- Ba₃Bi₂As₄ (C2/c): PET-OMAD-S+D3(BJ) (machine-learned potential) V/N 30.5 Å^3/atom
- Hf₃Ta₄TiSi₄ (Amm2), -1% isotropic strain within the (001) plane: DFT-HSE06 electronic DOS in a window of about ±0.4 eV centered on the Fermi energy 0.415 states/eV per atom, energy difference ΔE with respect to the unstrained lattice 4.092 meV atom⁻¹, average in-plane stress (σxx + σyy)/2 (tensile > 0) -4.005 GPa
- IrPt₂Cu₃ (Pmmm): DFT-HSE06 B0 209 GPa
- CaBiSe₂Br (C2/m), +1.5% isotropic strain within the (001) plane: DFT-PBEsol V/N 30.0 Å^3/atom
- C₁₈H₁₀F₆ (P1̄): MVS calculated bandgap 1.77 eV
- Mg₂YSbO₆ (R3), +3.6% [0001]/[11̄00] shear strain: DFT-PBEsol me* 0.43 m_e
- FeNi₃B₄ (Pmm2): DFT-PBEsol magnetization M 0.13 μB per atom
- Y₃Ru₂Zn₄ (C2/m): DFT-r2SCAN density 6.938 g/cm3, average distance from each atom to its closest neighbor 2.665 Å, a-axis length 10.85 Å, lattice constant b 4.134 Å, cell length c 8.607 Å, angle between the a and c axes of the conventional cell 115.1 degrees
- SrCu2O2 (I41/amd), +1.5% biaxial strain in the (110) plane: GW (G0W0 from r2SCAN) calculated minimum direct energy gap 2.411 eV [observed: unstrained SrCu2O2 (tetragonal, I41/amd): optical gap 3.3 eV (direct, approximate)]
- Pd₂TeSe₃ (Pc), -0.75% isotropic strain within the (010) plane: vdW-DF2 calculated bandgap 0.00 eV
- VAu₅Ag₂ (I4/mmm): DFT-HSE06 (remark: doubtful: it includes the strain energy of another functional's geometry) formation energy from the elements -0.11 eV/atom
- BaSrSe₂O₈ (P3̄m1): DFT-r2SCAN me* 0.54 m_e
- LiYNiSn (F4̄3m): DFT-HSE06 calculated minimum direct energy gap 1.122 eV
- TaMo₃Se₃Te₅ (P3m1): PET-OMat-S (machine-learned potential) (remark: doubtful: it includes the strain energy of another functional's geometry) formation energy from the elements -0.40 eV/atom
- Rb₂TeCl₄Br₂ (I4/mmm), [110] axis strained uniaxially by +1.6%: DFT-r2SCAN direction-averaged hole mass mh (harmonic mean) 1.287 m_e, energy difference ΔE with respect to the unstrained lattice 0.299 meV atom⁻¹, uniaxial stress (+ tensile, − compressive) 0.243 GPa
- SnPd (Pnma): PET-OMat-S (machine-learned potential) formation energy from the elements -0.52 eV/atom
- hexagonal LiO (P63/mmc), -0.75% uniaxial strain along [1-100]: DFT-PBEsol V/N 8.0 Å^3/atom [observed: unstrained LiO (P63/mmc): volume 8.37 Å³/atom (diffraction)]
- C₂₃H₁₁F₅O₂S₂ (P1̄), pressure: 0.5 GPa: r2SCAN+D3(BJ) V/N 10.2 Å^3/atom [observed: C23H11F5O2S2 (P-1) at ambient pressure: volume 11.21 Å³/atom (293 K, diffraction)]
- NiZnAs (F-43m): DFT-r2SCAN formation energy from the elements -0.25 eV/atom
- NaCaLaBr₆ (P3): DFT-HSE06 density 4.433 g/cm3, average distance from each atom to its closest neighbor 3.066 Å, a-axis length 8.027 Å, cell length c 4.574 Å, mean bond length between the Ca site and its 9 nearest neighbours 3.149 Å
- WNb₂O₆ (C222): DFT-HSE06 (remark: doubtful: it includes the strain energy of another functional's geometry) formation energy from the elements -1.95 eV/atom
- PbS₂ (P4₂/nmc): MACE-MPA-0+D3(BJ) (machine-learned potential) (remark: doubtful: it relaxed to a cell whose proportions differ from the given one's by over 8%) V/N 24.9 Å^3/atom
- Ca₂Li₅Al₂ (P4/mmm): DFT-r2SCAN formation energy from the elements -0.01 eV/atom
- Au₄TeSeS₆ (P1): WC calculated minimum direct energy gap 1.093 eV
- C6H4Br2O2S (Pc): r2SCAN+D3(BJ)-ATM calculated bandgap 3.21 eV
- InSiTe₃ (P3̄1m), +1% isotropic strain within the (0001) plane: rev-vdW-DF2 V/N 31.6 Å^3/atom
- NbW₃S₄Se₄ (Imm2): HSE06+D3(BJ) calculated bandgap 0.00 eV
- Pt5Al6 (Immm): optB88-vdW (remark: doubtful: it includes the strain energy of another functional's geometry) formation energy from the elements -0.94 eV/atom
- Sc₃BiN (Pm3̄m): DFT-HSE06 νH 0.288, polycrystalline longitudinal elastic wave velocity vl 5.220 km s⁻¹, vt (polycrystal) 2.850 km s⁻¹, elastic-constant Debye temperature TD 361.3 K
- Au₇Ni (I4/mmm): DFT-PBEsol elastic stiffness c33 203.9 GPa, elastic stiffness c44 45.17 GPa, νH 0.422, polycrystalline longitudinal elastic wave velocity vl 3.452 km s⁻¹, vt (polycrystal) 1.269 km s⁻¹, elastic-constant Debye temperature TD 169.5 K
- Be4FePb (F-43m): DFT (LDA) electronic DOS in a window of about ±0.2 eV centered on the Fermi energy 0.204 states/eV per atom
- Ti₂ScN (P6₃/mmc), at the lattice parameters of Zr₂ScN: PBEsol+DMFT largest long-lived d-shell local moment in the paramagnetic state 0.204 μ_B, maximum short-time (τ = 0) d-shell moment 1.580 μ_B, quasiparticle mass enhancement 1.138